DFT-PBEsol predicts that trigonal BaSi2 (P-3m1) (remark: without LO-TO splitting) has a highest optical phonon frequency at Γ of 414 cm-1. When BaSi2 (orthorhombic, Pnma) is measured, the highest zone-centre phonon is 486 cm⁻¹ (film, Raman microscopy). PET-OMat-S (machine-learned potential) gives Mn2Zr Laves phase a V/N of 14.4 A^3/atom. DFT-PBE gives BAl7N8 (P3m1) (remark: doubtful: it includes the strain energy of another functional's geometry) a formation energy per atom of -1.18 eV per atom. DFT-PBE gives a sheet of Sn2S3Se (remark: doubtful: the cells may differ in a second way, such as a distortion that only some of them made, so their differences needn't come from the stated change) an IP of 6.49 eV. DFT-PBE predicts that TiHfCN (R3m) has a V/N of 11.1 A^3/atom. HSE06@PBE predicts that Hf2MgO5 (Cmcm) (pressure: 7.5 GPa) has a theoretical E_g of 6.69 eV. DFT-PBE gives GeSnC2 (R3m) a mass density of 6.034 g/cm³, a mean nearest-neighbour (NN) spacing of 1.841 Å, a unit-cell parameter a of 3.423 Å, a unit cell dimension c of 17.52 Å and an avg. NN distance at the Sn site (3 neighbors) of 2.172 Å. MEAM (force field) predicts that MnFe2 (C2/m) (-2.4% biaxial strain in the (010) plane, other dimensions held) has an E_strain of 14.43 meV per atom and an average in-plane stress (σ_xx + σ_yy)/2 (tensile > 0) of -8.512 GPa.